DFT results

fluorite-type PtSn2 (Fm-3m, no. 225) was studied in DFT (PBEsol), where its density of states within about 0.2 eV of the Fermi level equals 0.337 states/eV per atom, its mean Fermi velocity equals 9.037 10⁵ m/s, its shear modulus (Hill average) equals 27.14 GPa, its Young's modulus (Hill average) equals 75.11 GPa, its elastic constant C11 equals 151.9 GPa and its elastic constant C12 equals 85.68 GPa.
Ag2Cu3NiSn2 (Pm) was studied in DFT (PBE), where its theoretical band gap equals 0.0 eV.
cubic perovskite AlLaO3 ((001) biaxial strain, ε = +1.5%) was studied in DFT (LDA), where its volume equals 11 Å³/atom. As measured, unstrained AlLaO3 (Pm-3m) has a volume of 11.08 Å³/atom (diffraction).
Within DFT (PBE), alpha-Zr (P63/mmc) (-1.5% biaxial strain in the (10-10) plane) is found to have a lowest optical phonon at the zone centre (negative if imaginary) of 73.14 cm⁻¹.
Within DFT (PBEsol), SnGe7 (Cm) is found to have a shortest distance from Sn to its first shell of neighbours of 2.586 Å and a longest distance from Sn to its first shell of neighbours of 2.629 Å.
Within SevenNet-0+D3(BJ) (machine-learned potential), orthorhombic HfNi3Sn3Ti2 (Imm2, no. 44) is found to have a volume of 18 Å³/atom.
rhombohedral CGe3 (R3m, no. 160) (under 4 GPa) was studied in DFT (PBE), where its density of states at the Fermi level equals 0.145 states/eV per atom.
Within DFT (PBE), tetragonal O6Pb2SnZr (I4mm, no. 107) (remark: doubtful: it includes the strain energy of another functional's geometry) is found to have an energy of formation of -2.0 eV/atom.
monoclinic PtSi4TiZr2 (Pm, no. 6) ((001) biaxial strain, ε = +2%) was studied in DFT (r2SCAN), where its longest distance from Pt to its first shell of neighbours equals 2.667 Å.
Within DFT (PBEsol), cubic NiW6Zn (Pm-3, no. 200) is found to have a density of 17.29 g/cm³, a mean distance to the nearest neighbour of 2.523 Å, a lattice constant a of 4.903 Å and a mean distance from the W site to its 14 nearest neighbours of 2.849 Å.
rhombohedral Bi2Se3 (R-3m) was studied in PBE+D3, where its energy of formation equals -0.4 eV/atom. Experiment gives it a formation enthalpy of -140.2 kJ/mol, or -0.2906 eV/atom (298 K).
Within GW (G₀W₀@PBEsol), rhombohedral BaO3Ti ((0001) biaxial strain, ε = -2%) is found to have a theoretical smallest direct gap of 4.412 eV. In the lab, unstrained BaO3Ti (tetragonal, P4mm) shows a smallest direct gap of 3.05 eV (single crystal, 298 K, from k^2 extrapolation, optical absorption edge).
Within GW (G₀W₀@PBE), B2 BrK (under 4 GPa) is found to have a theoretical smallest direct gap of 7.426 eV. Experimentally, BrK (Fm-3m) at ambient pressure has a band gap of 7.3 eV (threshold of recombination-luminescence excitation).
Within DFT (PBE), a freestanding sheet of BiPSeTe2 is found to have an electron affinity of 4.5 eV.
Within PET-OMAD-S (machine-learned potential), rhombohedral S8SiTi3 (R-3m, no. 166) is found to have an energy of formation of -1.1 eV/atom.
Within DFT (PBE), honeycomb IrNa2O3 ((001) biaxial strain, ε = -4.5%) is found to have a volume of 11 Å³/atom.